At the GW (G₀W₀@PBE) level, MgTiO3 (P4mm) shows a theoretical energy band gap of 4.56 eV. When MgTiO3 (geikielite, R-3) is measured, the band gap is 3.7 eV.

At the r2SCAN meta-GGA level, GaAlO₃ (R3̄, No. 148) shows a theoretical energy band gap of 4.48 eV. In experiments on GaAlO3 (alloy, R-3c), the band gap is 6.45 eV (film, XPS energy-loss onset).